Simulation summary

PET-OMAD-S (machine-learned potential) run on InAl3P4 (Cm) finished: mean atomic volume = 22 Å^3/atom
DD-PBE0 run on foordite (SnNb2O6), -4.5% biaxial strain in (001), no Poisson relaxation finished: theoretical direct band gap = 2.375 eV
r²SCAN run on Hf2SSeTe2 (Imm2) finished: ΔH_f = -1.1 eV per atom
r²SCAN run on CuO (P42/mmc), on the lattice of AgO (remark: without LO-TO splitting) finished: highest optical phonon frequency at Γ = 332 cm-1; vs lab value: unstrained CuO (monoclinic tenorite, C2/c): highest zone-centre phonon 633.5 cm⁻¹ (powder, in situ Raman)
DFT-LDA run on Hf2PtS5Se (P3m1) finished: theoretical direct band gap = 1.196 eV
GAM run on Rb2Li2CaZnSe4 (C222) finished: theoretical direct band gap = 2.380 eV
SevenNet-l3i5 (machine-learned potential) run on Fe2Al (I4/mcm) (remark: without LO-TO splitting) finished: highest optical phonon frequency at Γ = 546 cm-1
HSE run on CrGeN2 (P63/mmc) finished: theoretical E_g = 0.0 eV